First-principles data

formula & symmetry & case & theory & remark & ionization potential [eV] & lab value \\
\hline
(100) ordered Mg₀.₈Cd₀.₂S surface & I4̄m2, no. 119 & 6.0 Å thick & PW91 & - & 5.77 & - \\
In2GaAl3P3As3 & Cm & (010) surface, 12.1 Å film & WC & - & 5.11 & - \\
(0001) ordered Si₀.₅Ge₀.₅ surface & P6̄m2, no. 187 & slab thickness 12.9 Å, H-passivated & SCAN & - & 4.57 & - \\
(001) Ge surface & P4₃2₁2, no. 96 & slab thickness 10.7 Å, H-passivated & PBE & - & 5.09 & - \\
(112̄0) ordered Sc₀.₅Al₀.₅N surface & P3m1, no. 156 & 8.3 Å thick & PBEsol & - & 4.33 & - \\
Al3NPSb & Cm & (010) surface, 5.4 Å film & r2SCAN & - & 5.18 & - \\
(101̄0) ScIn₂Al₃N₆ surface & P31m, no. 157 & 9.8 Å thick & PBEsol & - & 5.48 & - \\
AgP₂SbSe₆ & C2, no. 5 & 2D form, 2 ML & LDA & - & 5.65 & - \\
ordered Zr₀.₅Ti₀.₅O₂ & - & (100)-oriented slab, about 10 Å thick, with selenium in place of the outermost oxygen & PBEsol & - & 6.92 & - \\
(110) GaAs surface & - & 22.0 Å thick & PBEsol & - & 4.92 & ionisation energy 5.48 eV (single crystal, (110) face, 1x1 surface) \\
ordered In₀.₅Ga₀.₅Se & P3̄m1, no. 164 & 2D form, 2 ML & LDA & - & 5.61 & - \\
(112̄0) wurtzite AlAs surface & - & 10.0 Å thick & r2SCAN & - & 5.74 & AlAs (F-43m): ionisation energy 6 eV \\
(112̄0) ordered Ge₀.₇₅Si₀.₂₅ surface & R3m, no. 160 & slab thickness 6.0 Å, H-passivated & HSE06@PBE & - & 5.03 & - \\
PbZnTe2 & P63mc & sheet, 2 layers & HSE06 & doubtful & 5.28 & - \\
InGa5Se4S2 & Cm & sheet, 1 layer & PBE+D3(BJ) & doubtful & 5.94 & - \\
(112̄0) ordered In₀.₆Ga₀.₂Al₀.₂As surface & R3m, no. 160 & 6.3 Å thick & PBE & - & 4.93 & - \\
MnBi2Te4 & R-3m & sheet, 2 layers & PBE+D3(BJ) & not the ground state & 4.54 & - \\
(100) tetragonal ZrO₂ surface & - & 3.6 Å thick & PBEsol & - & 6.14 & - \\
KAlF₄ & - & (100)-oriented slab, film thickness ~7 Å, plane indexed on the ordered lattice & PBE+D4 & - & 9.06 & - \\
HgP4 & P21/c & (010) surface, 10.4 Å film & r2SCAN & - & 5.10 & - \\
InTeI & P21/c & sheet, 1 layer & HSE06@PBE & - & 6.61 & - \\
(100) CdSnO₃ surface & C2/m, no. 12 & 5.8 Å thick & r2SCAN & - & 7.30 & - \\
(112̄0) ordered In₀.₅Ga₀.₅Sb surface & P3m1, no. 156 & 8.9 Å thick & PW91 & - & 4.80 & - \\
Mg2Ge3O8 & C2/m & (100) surface, 9.7 Å film & PBE+D3(BJ) & - & 5.46 & - \\
HfTiO4 & P21/m & (010) surface, 3.6 Å film & PBE & - & 7.81 & - \\
2H-SiC & P63mc & (10-10) surface, 10.7 Å film, hydrogen-capped & PBE & - & 4.94 & - \\
(112̄0) SbBN₂ surface & R3m, no. 160 & 4.3 Å thick & PBE+D3 & doubtful: the cells may differ in a second way, such as a distortion that only some of them made, so their differences needn't come from the stated change & 3.89 & - \\
(100) ordered Mg₀.₅Zn₀.₅F₂ surface & Cmmm, no. 65 & 9.7 Å thick & optB88-vdW & - & 9.19 & - \\
Sn2CGe & R3m & (11-20) surface, 5.8 Å film & PBE & - & 4.31 & - \\
3R-MoS₂ & - & 2D form, 1-layer-thick film & RPBE & - & 5.83 & MoS2 (2H monolayer, P63/mmc): ionisation energy 6.02 eV (monolayer, UPS) \\
δ-GaSe & P63mc & sheet, 1 layer & HSE06@PBE & - & 6.30 & GaSe (P-6m2): ionisation energy 5.4 eV (ultraviolet photoemission in ultrahigh vacuum) \\
(112̄0) ordered Mg₀.₂₅Cd₀.₂₅Zn₀.₅O surface & P3m1, no. 156 & 8.4 Å thick & PBEsol+D3(BJ) & - & 5.76 & - \\